GLLB-SC run on S4SnSr2 [Ama2, no. 40], under uniaxial strain of -1% in the [100] direction finished: electron effective mass m* = 0.60 m0
PBE run on YNi2B2 [C2/c] finished: V/N = 12.1 Å3/atom
MACE-MPA-0 (machine-learned potential) run on MoPtSi [F-43m, no. 216], lattice fixed to that of MoNiSi finished: modulus of rigidity (Hill average) = 39.55 GPa, isotropic Young's modulus in the Voigt–Reuss–Hill (VRH) scheme = 114.8 GPa, C11 = 442.1 GPa, C12 = 366.0 GPa, C44 = 40.59 GPa, Poisson's ratio (Voigt–Reuss–Hill average) = 0.451
PBEsol run on InLi2Pd [F-43m, no. 216] finished: unit-cell parameter a = 6.305 Å, ρ_calc = 6.231 g/cc, mean NN distance = 2.730 Å, minimum distance from Pd to its nearest neighbors = 2.730 Å, maximum first-shell Pd–neighbour separation r_max = 2.730 Å
PBE run on MnS (manganese sulfide) [I-4m2, no. 119] finished: calculated VBM–CBM gap = 1.11 eV
PBE+D3(BJ) run on Sb8Te9 [R-3m, no. 166], under uniaxial strain of +1% in the [11-20] direction finished: lattice parameter c = 99.98 Å, ρ_calc = 6.604 g/cc, mean NN distance = 3.019 Å, minimum distance from Te to its nearest neighbors = 3.000 Å, maximum first-shell Te–neighbour separation r_max = 3.164 Å, average lateral strain = -0.352 % [experimental value: unstrained Sb8Te9 (R-3m): a = 4.274, c = 102.69 Å (293 K, diffraction)]
LDA+U run on O6SbSn2V [Amm2, no. 38], lattice fixed to that of Sn2SbNbO6 finished: electron effective mass m* = 0.48 m0
EAM (force field) run on AuPd4 [R-3m, no. 166] finished: modulus of rigidity (Hill average) = 42.43 GPa, isotropic Young's modulus in the Voigt–Reuss–Hill (VRH) scheme = 118.2 GPa, C11 = 252.4 GPa, C12 = 155.5 GPa, C13 = 144.1 GPa, C33 = 271.7 GPa